Calculated properties

r²SCAN+rVV10 predicts that C$_4$H$_5$AsO$_4$S (P$\bar{1}$, #2) has an average volume per atom of 11.8 Å^3/atom.
PBEsol predicts that Mn$_3$Co$_5$Ni$_2$ (P3m1, #156) (with the lattice vectors of Mn$_3$Co$_5$Pd$_2$) (remark: doubtful) has a DOS near E$_F$ (about ±0.2 eV) of 1.390 states/eV per atom and a maximum local spin moment of 1.735 Bohr magnetons.
r²SCAN gives ScTi$_5$Fe$_4$Cu$_2$ (I4/mmm, #139) an average volume per atom of 13.6 Å^3/atom.
r²SCAN predicts that AgTePSe (R3m, #160) has a ΔH$_f$ of 0.13 eV per atom.
r²SCAN gives BaSr$_3$O$_4$ (Pm$\bar{3}$m, #221) a harmonic mean of the directional hole effective masses of 0.893 m_0.
r²SCAN predicts that LaPdAl (P$\bar{6}$m2, #187) has a calculated energy gap of 0.00 eV.
PET-OMat-S (machine-learned potential) gives Mo3Hg (Pm-3n) a ΔH$_f$ of 0.43 eV per atom.
rVV10 predicts that Ru$_2$CoPt$_4$Cu (P4/mmm, #123) (biaxially strained by -1% in the (001) plane) has a net magnetization of 0.55 μB/atom.
mBEEF predicts that MgTaNi2 (P4/mmm) has a DOS near E$_F$ (about ±0.2 eV) of 0.508 states/eV per atom and a mean magnitude of the group velocity on the Fermi surface of 4.185 10⁵ m/s.
PET-OMat-S (machine-learned potential) predicts that Ta$_3$W$_2$CN$_4$ (P3m1, #156) has an arithmetic mean of the Voigt and Reuss shear moduli of 202.6 GPa, a VRH Young's modulus of 508.1 GPa, an elastic stiffness c11 of 629.6 GPa, an elastic stiffness c12 of 198.8 GPa, an elastic stiffness c13 of 186.0 GPa and an elastic stiffness c33 of 702.4 GPa.
r²SCAN gives YCoIr$_4$ (Cmmm, #65) (at 2.5 GPa) a DOS near E$_F$ (about ±0.2 eV) of 1.234 states/eV per atom.
PBEsol gives Cs$_2$NiIClBr$_2$ (Pm, #6) a frequency of the lowest Γ-point optical mode (negative values denote imaginary frequencies) of 46.04 cm⁻¹.
PBEsol+D3(BJ) predicts that monoclinic GaTe (C2/m) has a harmonic mean of the directional hole effective masses of 0.215 m_0. Experimentally, it has a hole mass of 0.6 m_e (single crystal, density-of-states mass from a fit to Hall data).
mTASK predicts that Ta$_7$Cr$_6$ (R$\bar{3}$m, #166) has a DOS near E$_F$ (about ±0.4 eV) of 0.686 states/eV per atom.
PBEsol predicts that Y$_2$Ag (P$\bar{6}$2m, #189) (at 2 GPa) has a DOS near E$_F$ (about ±0.2 eV) of 0.774 states/eV per atom.
PBEsol predicts that Pt$_2$Si$_3$ (P$\bar{4}$c2, #116) (with the lattice vectors of Co$_2$Si$_3$) has a DOS near E$_F$ (about ±0.4 eV) of 0.297 states/eV per atom.
r²SCAN gives A15 Cr$_3$Rh (Pm$\bar{3}$n, #223) (sheared by +1.5% between the [110] and [001] axes) an avg. NN distance r$_{NN}$ of 2.363 Å, a shortest center-to-vertex distance in the Rh coordination polyhedron of 2.562 Å and a d$_{max}$ from Rh to its first coordination shell of 2.574 Å.
MACE-MPA-0 (machine-learned potential) predicts that RuNi$_2$Si$_4$ (R$\bar{3}$m, #166) (remark: without LO-TO splitting) has an ω$_{max}$(Γ) of 361 cm⁻¹.
WC predicts that rock-salt LuBi has an average volume per atom of 28.9 Å^3/atom.
LDA gives NbMoSe4 (R3m) (at 2 GPa) a DOS near E$_F$ (about ±0.4 eV) of 0.390 states/eV per atom.
HSE06 gives IrPb (Cmcm, #63) a DOS near E$_F$ (about ±0.4 eV) of 0.361 states/eV per atom.
PBEsol predicts that Sn$_3$GeS$_4$ (P2/c, #13) has a S-site bond length averaged over the 6 nearest neighbours of 2.833 Å.
PBEsol predicts that SrCa$_3$MgIn$_3$ (R3m, #160) (R3m-type order, 50% pairs of dissimilar atoms) has a calculated energy gap of 0.00 eV.
WC gives ScAlO$_3$ (P6$_3$/mmc, #194) an electron effective mass of 0.74 m_0.
RS-DDH gives Ca$_5$Bi$_2$O$_2$ (P4/mmm, #123) a calculated lowest direct bandgap of 1.182 eV and a median energy of optical transitions of 4.303 eV.
HSE06 predicts that Pb$_2$AlTaO$_6$ (P4/mmm, #123) (P4/mmm-type order, 33% pairs of dissimilar atoms) has a calculated energy gap of 2.56 eV.
PBEsol+DMFT gives Fe5MnSi2 (P-4m2) a maximum PM-phase persistent d-shell moment of 2.200 Bohr magnetons and a max. d-shell μ$_{inst}$ of 2.511 Bohr magnetons.
r²SCAN gives BeCdHgSe$_3$ (P3m1, #156) (biaxially strained by +1% in the (0001) plane) a harmonic mean of the directional hole effective masses of 0.214 m_0, a strain-induced change in total energy of 1.178 meV/atom and a mean biaxial stress (tension positive) of 0.823 GPa.
SevenNet-l3i5 (machine-learned potential) predicts that Mg6Te5Se (C2/m) (-2.4% uniaxial strain along [010]) has an average volume per atom of 25.4 Å^3/atom.
PBEsol gives CdHg$_3$Zn$_3$Te$_7$ (R3m, #160) an average volume per atom of 31.6 Å^3/atom.
PBEsol gives Sc$_2$ZnSnN$_4$ (Pm, #6) a frequency of the lowest Γ-point optical mode (negative values denote imaginary frequencies) of 99.55 cm⁻¹.
HISS gives ZrPdSi (Pnma, #62) (at 6 GPa) a calculated energy gap of 0.00 eV.